crystal & symmetry & system & theory & remark & result & measured \\
\hline
zinc monoselenide & P42/mnm & biaxially strained by -1.5% in the (100) plane & HSE06 & - & lattice constant c 3.988 Å; density 4.979 g/cm³; mean distance to the nearest neighbour 2.432 Å; shortest distance from Zn to its first shell of neighbours 2.432 Å; longest distance from Zn to its first shell of neighbours 2.508 Å; strain normal to the (100) plane 1.762 % & unstrained ZnSe (cubic, F-43m): density 5.26 g/cm³ \\
Cu2RhBr6 & R-3 & - & rVV10 & doubtful & lattice constant c 17.62 Å & - \\
rubidium lead trichloride & R-3 & biaxially strained by +1.6% in the (11-20) plane & HSE06 & - & lattice constant c 21.75 Å; density 3.515 g/cm³; mean distance to the nearest neighbour 2.924 Å; shortest distance from Rb to its first shell of neighbours 3.273 Å; longest distance from Rb to its first shell of neighbours 3.416 Å; strain normal to the (11-20) plane -1.898 % & - \\
Ba6Ni5O15 & R32 & biaxially strained by +2% in the (10-10) plane & r2SCAN & - & lattice constant c 12.99 Å; density 6.067 g/cm³; mean distance to the nearest neighbour 2.049 Å; shortest distance from Ni to its first shell of neighbours 1.841 Å; longest distance from Ni to its first shell of neighbours 2.180 Å; strain normal to the (10-10) plane -1.483 % & unstrained Ba6Ni5O15 (R32): a = 9.889, c = 12.867 Å \\
BaScB2O6 & R-3 & uniaxially strained by -2% along [1-100] & r2SCAN & - & lattice constant c 16.98 Å; density 3.816 g/cm³; mean distance to the nearest neighbour 1.584 Å; shortest distance from Ba to its first shell of neighbours 2.882 Å; longest distance from Ba to its first shell of neighbours 3.396 Å; mean transverse strain 0.761 % & - \\
Cs2InCl5 & P4/mmm & uniaxially strained by +1% along [100] & HSE06 & - & lattice constant c 5.201 Å; density 3.077 g/cm³; mean distance to the nearest neighbour 2.818 Å; shortest distance from In to its first shell of neighbours 2.490 Å; longest distance from In to its first shell of neighbours 2.601 Å; mean transverse strain -0.094 % & - \\
carbon dioxide & P42/mnm & P = 0.5 GPa & r2SCAN+D3(BJ) & - & lattice constant c 4.592 Å; density 1.828 g/cm³; mean distance to the nearest neighbour 1.160 Å & CO2 (solid, Pa-3) at ambient pressure: density 1.56 g/cm³ (solid) \\
Mo4AuGeC2 & P-6m2 & -2.4% uniaxial strain along [11-20] & r2SCAN & - & lattice constant c 13.00 Å; density 10.41 g/cm³; mean distance to the nearest neighbour 2.264 Å; shortest distance from Au to its first shell of neighbours 2.907 Å; longest distance from Au to its first shell of neighbours 3.120 Å; mean transverse strain 0.778 % & - \\
MnPd & P4/mmm & P = 3 GPa & PBEsol & not the ground state; doubtful & lattice constant c 3.416 Å; longest distance from Mn to its first shell of neighbours 2.879 Å & MnPd (P4/mmm) at ambient pressure: a = 2.877, c = 3.585 Å (diffraction) \\
PdNiIn2Bi & P3m1 & biaxially strained by +0.75% in the (10-10) plane & r2SCAN & - & lattice constant c 5.975 Å; density 9.649 g/cm³; mean distance to the nearest neighbour 2.757 Å; shortest distance from In to its first shell of neighbours 2.732 Å; longest distance from In to its first shell of neighbours 3.283 Å; strain normal to the (10-10) plane -0.990 % & - \\
Hg2CdO3 & Cmc21 & - & PBEsol & doubtful & lattice constant c 5.685 Å & - \\
Nb5W4Co & P4/mmm & biaxially strained by +1.5% in the (100) plane & r2SCAN & not the ground state; doubtful & lattice constant c 16.09 Å; density 12.57 g/cm³; mean distance to the nearest neighbour 2.775 Å; shortest distance from W to its first shell of neighbours 2.778 Å; longest distance from W to its first shell of neighbours 3.307 Å; strain normal to the (100) plane -1.202 % & - \\
MgY2Ni9 & R3m & biaxially strained by -0.75% in the (10-10) plane & PBEsol & - & lattice constant c 23.49 Å; density 7.636 g/cm³; mean distance to the nearest neighbour 2.487 Å; shortest distance from Ni to its first shell of neighbours 2.380 Å; longest distance from Ni to its first shell of neighbours 2.443 Å; strain normal to the (10-10) plane 0.686 % & - \\
ordered Si0.5Ge0.5S2 & I-4 & biaxially strained by -3% in the (100) plane & HSE06 & - & lattice constant c 8.563 Å; density 2.833 g/cm³; mean distance to the nearest neighbour 2.134 Å; shortest distance from Si to its first shell of neighbours 2.115 Å; longest distance from Si to its first shell of neighbours 2.124 Å; strain normal to the (100) plane 1.390 % & - \\
NiAs-type scandium monotelluride & - & biaxially strained by -0.5% in the (10-10) plane & r2SCAN & - & lattice constant c 6.896 Å; density 5.593 g/cm³; mean distance to the nearest neighbour 2.946 Å; shortest distance from Te to its first shell of neighbours 2.946 Å; longest distance from Te to its first shell of neighbours 2.952 Å; strain normal to the (10-10) plane 0.498 % & unstrained ScTe (NiAs type, P63/mmc): a = 4.12, c = 6.748 Å; unstrained ScTe (hexagonal, P63/mmc): density 5.65 g/cm³ (298 K) \\
stannic sulfide & R-3m & uniaxially strained by +1.2% along [1-100] & HSE06+D3 & - & lattice constant c 18.44 Å; density 4.244 g/cm³; mean distance to the nearest neighbour 2.555 Å; shortest distance from S to its first shell of neighbours 2.555 Å; longest distance from S to its first shell of neighbours 2.574 Å; mean transverse strain -0.259 % & unstrained SnS2 (hexagonal, P-3m1): density 4.5 g/cm³ \\